{"formula": "ordered PbS0.5Se0.5", "sg": "No. 123", "case": "uniaxial [001] strain of +2%", "xc": "BLYP", "computed band gap Eg [eV]": 0.63, "measured": "unstrained PbS0.5Se0.5 (alloy, Fm-3m): band gap = 0.33 eV (300 K)"}
{"formula": "TiZrBa2O6", "sg": "No. 99", "xc": "PBEsol+U", "computed band gap Eg [eV]": 2.18, "measured": "TiZrBa2O6 (alloy, Pm-3m): band gap = 3.3 eV (diffuse reflectance)"}
{"formula": "vacancy-ordered double perovskite cesium tellurium chloride", "sg": "No. 225", "case": "+1% biaxial strain parallel to (001)", "xc": "HSE06@PBE", "computed band gap Eg [eV]": 3.43, "measured": "unstrained Cs2TeCl6 (Fm-3m): optical gap = 2.51 eV (powder, optical absorption edge)"}
{"formula": "alpha-MnTe", "sg": "P63/mmc", "xc": "RPBE", "computed band gap Eg [eV]": 0.21, "measured": "band gap = 1.3 eV (NiAs type)"}
{"formula": "β-gallium(II) sulfide", "xc": "PBE0@PBE", "computed band gap Eg [eV]": 2.95, "measured": "band gap = 2.5 eV"}
{"formula": "PbI2", "case": "sheet", "xc": "PBE0@PBE", "computed band gap Eg [eV]": 3.93}
{"formula": "Al2InP3", "sg": "No. 156", "xc": "mBJ+SOC", "computed band gap Eg [eV]": 1.91}
{"formula": "titanium tetrabromide (TiBr4)", "sg": "No. 15", "case": "-2.4% biaxial strain parallel to (001)", "xc": "LDA", "computed band gap Eg [eV]": 1.47}
{"formula": "GeAl2HfO6", "sg": "No. 123", "xc": "HSE06@PBE", "computed band gap Eg [eV]": 3.54}
{"formula": "MoWV2S8", "sg": "No. 25", "case": "+1.5% biaxial strain parallel to (010)", "xc": "LDA", "computed band gap Eg [eV]": 0.00}
{"formula": "magnesium oxide (MgO)", "case": "+2.4% biaxial strain parallel to (001), zero out-of-plane strain", "xc": "GGA-PBEsol", "computed band gap Eg [eV]": 3.90, "measured": "unstrained MgO (Fm-3m): band gap = 7.8 eV"}
{"formula": "AuAg3Sn4", "sg": "C2/m", "xc": "GGA-PBE", "computed band gap Eg [eV]": 0.00}
{"formula": "ordered Zr0.5Ti0.5O2", "sg": "No. 115", "xc": "HSE", "computed band gap Eg [eV]": 3.89, "measured": "Zr0.5Ti0.5O2 (alloy, Pbcn): band gap = 3.65 eV (diffuse reflectance at room temperature)"}
{"formula": "BiSbTe3", "sg": "No. 160", "case": "-2.25% biaxial strain parallel to (0001), zero out-of-plane strain", "xc": "HSE", "computed band gap Eg [eV]": 0.32}
{"formula": "TaAsI", "sg": "No. 160", "case": "external pressure of 1 GPa", "xc": "optB88-vdW", "computed band gap Eg [eV]": 0.00}
{"formula": "iodine pentoxide (I2O5)", "sg": "No. 14", "case": "-3% biaxial strain parallel to (010)", "xc": "HSE06@PBE", "computed band gap Eg [eV]": 3.98}
{"formula": "GeC5", "sg": "No. 156", "case": "+1.2% biaxial strain parallel to (0001)", "xc": "LDA", "computed band gap Eg [eV]": 1.40}
{"formula": "bct tin", "sg": "No. 139", "xc": "rVV10", "computed band gap Eg [eV]": 0.00, "measured": "Sn (α, Fd-3m): band gap = 0.0 eV (0 K)"}
{"formula": "ordered AlP0.25As0.75", "sg": "No. 38", "xc": "HSE", "computed band gap Eg [eV]": 2.06}
{"formula": "orthorhombic sodium tetrafluoroborate", "xc": "GGA-PBEsol", "computed band gap Eg [eV]": 7.97}
{"formula": "BiSbSTe2", "sg": "No. 160", "xc": "HSE06@PBE", "computed band gap Eg [eV]": 0.82}
{"formula": "HFeS2", "sg": "No. 63", "case": "external pressure of 6 GPa", "xc": "SCAN", "remark": "doubtful", "computed band gap Eg [eV]": 0.00}
{"formula": "ordered Si0.375Ge0.625", "sg": "No. 215", "xc": "LDA (VWN)", "remark": "doubtful: the gap is so narrow that the bands may be crossed or inverted", "computed band gap Eg [eV]": 0.13}
{"formula": "Sn2GeSe6", "sg": "No. 162", "case": "+2.4% biaxial strain parallel to (0001), zero out-of-plane strain", "xc": "r2SCAN0", "computed band gap Eg [eV]": 1.95}